Calculated properties

trigonal LaYSn2Sb2O12 (space group No. 157), +2.25% biaxial strain in the (0001) plane
functional: TPSS
atomic volume: 14 Å3/atom

tetragonal Fe5Pt2PdNi2 (space group No. 123)
functional: GGA-PBEsol
atomic volume: 12 Å3/atom

tetragonal BeGa2SiN4 (space group No. 121)
functional: PET-OMat-S (machine-learned potential)
atomic volume: 10 Å3/atom

CTe2 (space group P42/mnm)
functional: HSE06+D3
atomic volume: 40 Å3/atom

orthorhombic Sr2Mn4Si3Ge (space group No. 38), at 2 GPa
functional: GGA-PBEsol
atomic volume: 17 Å3/atom

monoclinic Ni3Te4 (space group No. 12)
functional: GGA-PBEsol
atomic volume: 20 Å3/atom

trigonal Co7Au2 (space group No. 162)
functional: SevenNet-l3i5 (machine-learned potential)
atomic volume: 13 Å3/atom

C11b Cr2Al (space group I4/mmm), +1.5% uniaxial strain along [001]
functional: r²SCAN
atomic volume: 12 Å3/atom

tetragonal Ba5Bi2OSe (space group No. 123)
functional: HSE
atomic volume: 38 Å3/atom

cubic ZrWMn4 (space group No. 216)
functional: SevenNet-l3i5 (machine-learned potential)
atomic volume: 14 Å3/atom

Mg2Cd3Se5 (space group I-4m2)
functional: HSE
atomic volume: 28 Å3/atom

tetragonal V2Pd3 (space group No. 139), +1.5% uniaxial strain along [110]
functional: PET-MAD-S 1.6 (machine-learned potential)
atomic volume: 14 Å3/atom

hexagonal Hf3Ti3CoSb2 (space group No. 189)
functional: GGA-PBEsol
atomic volume: 19 Å3/atom

orthorhombic W3MoS8 (space group No. 44), at 2 GPa
functional: r2SCAN+rVV10
atomic volume: 17 Å3/atom

Cd4HfSiO8 (space group P2/m)
functional: HSE
atomic volume: 12 Å3/atom

2H delafossite AgAlO2
functional: WC
atomic volume: 11 Å3/atom
experiment: volume 11.09 Å³/atom (diffraction)

tetragonal NiCo5Al4 (space group No. 123), at 5 GPa
functional: GGA-PBEsol
atomic volume: 11 Å3/atom

C15 ScNi2, at 2.5 GPa
functional: AM05
atomic volume: 13 Å3/atom
experiment: ScNi2 (Fd-3m) at ambient pressure: volume 13.72 Å³/atom (diffraction)

SrNbPO2 (space group P4/mmm)
functional: SevenNet-l3i5 (machine-learned potential)
atomic volume: 17 Å3/atom

triclinic PN2Br5 (space group No. 1)
functional: PET-MAD-S 1.6+D3(BJ) (machine-learned potential)
remark: doubtful: the cell isn't fully relaxed
atomic volume: 33 Å3/atom

hexagonal GeHF3 (space group No. 173), at 8 GPa
functional: CHGNet 0.3.0+D3(BJ) (machine-learned potential)
remark: doubtful: it relaxed to a cell whose proportions differ from the given one's by over 8%
atomic volume: 10 Å3/atom

trigonal Ag3AlGa2S6 (space group No. 159), +1.6% uniaxial strain along [11-20]
functional: r²SCAN
atomic volume: 19 Å3/atom

LaGa2 (space group P6/mmm), -2% uniaxial strain along [1-100]
functional: SG4
atomic volume: 23 Å3/atom
experiment: unstrained LaGa2 (P6/mmm): volume 23.71 Å³/atom (diffraction)

trigonal SrZrP2O8 (space group No. 164)
functional: GGA-PBEsol
atomic volume: 14 Å3/atom

tetragonal Mo2Al3 (space group No. 139)
functional: r²SCAN
atomic volume: 15 Å3/atom

monoclinic MnFe2PtPd2 (space group No. 12)
functional: r²SCAN
atomic volume: 14 Å3/atom

orthorhombic SnSi6C7 (space group No. 44)
functional: GFN1-xTB (tight binding)
atomic volume: 12 Å3/atom

Ca4SnTe5 (space group I4/mmm), at 4.5 GPa
functional: GGA-PBEsol
atomic volume: 29 Å3/atom

orthorhombic Sc2Sb2Se3Te3 (space group No. 44)
functional: PET-OMat-S (machine-learned potential)
atomic volume: 28 Å3/atom

Sr2ScAuO6 (space group Fm-3m), at 6 GPa
functional: HSE
atomic volume: 12 Å3/atom

AgAu2Pb (space group Cmc21)
functional: WC
atomic volume: 20 Å3/atom

orthorhombic CsNaBi2Ti4O12 (space group No. 38)
functional: HSE
atomic volume: 14 Å3/atom